Q: What does rSCAN give for neutral Ta_{i} in TaTiSr2O6 (P4/mmm) (30-site supercell)?
A: The density of states within about 0.4 eV of the Fermi level is 0.255 states/eV per atom.

Q: What does PW91 give for a (11-20) slab of Al2NP (P3m1) (12.2 Å thick film)?
A: The calculated band gap is 0.77 eV.

Task: estimate the DFT (PBEsol) result for a (11-20) slab of GaAlO3 (R3c) (4.9 Å thick film).
Answer: mean distance to the nearest neighbour 1.835 Å, distance between the film's outermost nuclei 4.261 Å and shortest distance between two atoms 1.758 Å

Q: What does r2SCAN meta-GGA give for Mg5ZnS2Se3Te (Pm)?
A: The hole mass (harmonic mean over directions) is 0.561 m_e and the energy of mixing from Zn6S2Se3Te and Mg6S2Se3Te in the Pm structure is 15.07 meV/atom.

Task: estimate the PBE+D3(BJ) result for Sb_{S} (next to 3 W) in WTaS4 (P-6m2) (1 out of 16) (remark: doubtful).
Answer: density of states within about 0.4 eV of the Fermi level 0.473 states/eV per atom

Q: What does DFT (PBEsol) give for a (100) slab of Zr5C2N3 (C2/m) (14.6 Å thick film)?
A: The work function is 2.66 eV.

Q: What does DFT (PBE) give for a two-dimensional crystal of ZrHf2Se3Te3?
A: The work function is 4.88 eV.

Q: What does PET-MAD-S 1.6 (machine-learned potential) give for Zn4SeS2Te (Amm2)?
A: The transverse speed of sound in a polycrystal is 2.463 km/s and the elastic Debye temperature is 289.9 K.

Q: What does r2SCAN meta-GGA give for a thin (100)-oriented layer of IrSi (roughly 8 Å in thickness, outermost Si sites occupied by Cu)?
A: The density of states within about 0.2 eV of the Fermi level is 0.560 states/eV per atom.

Q: What does DFT (PBEsol) give for a two-dimensional crystal of MoTe2?
A: The density of states within about 0.4 eV of the Fermi level is 0.308 states/eV per atom.

Task: estimate the DFT (PBEsol) result for Fe_{V} in Cr2VO6 (P4_2/mnm) (1 out of 4).
Answer: substitution energy 4.00 eV

Q: What does DFT (PBE) give for CsCl (Pm-3m)?
A: The mean electronic relative permittivity is 2.740, the long-wavelength refractive index (mean over directions) is 1.655 and the birefringence (extraordinary less ordinary index) is 0.000.
In experiments on CsCl (Pm-3m), the electronic permittivity is 2.6 (table mostly at 300 K) and the refractive index is 1.6418 (at 589 nm).

Q: What does HSE06@PBE give for trirutile-type Ta2MgO6?
A: The calculated band gap is 4.71 eV.
Experiment gives Ta2MgO6 (P42/mnm) a band gap of 4.28 eV (absorption edge in optical transmission).

Q: What does MACE-MPA-0 (machine-learned potential) give for Al3CuHf2 (Cm)?
A: The shear modulus (Hill average) is 62.80 GPa and the Young's modulus (Hill average) is 160.7 GPa.

Q: What does DFT-LDA give for ZnCu3 (P-6m2)?
A: The density of states within about 0.4 eV of the Fermi level is 0.269 states/eV per atom.

Q: What does r2SCAN meta-GGA give for the (110) surface of PdNiZn2 (Pmmm) (6.5 Å film) (remark: doubtful: it includes the strain energy of another functional's geometry)?
A: The surface energy is 1.49 J/m2.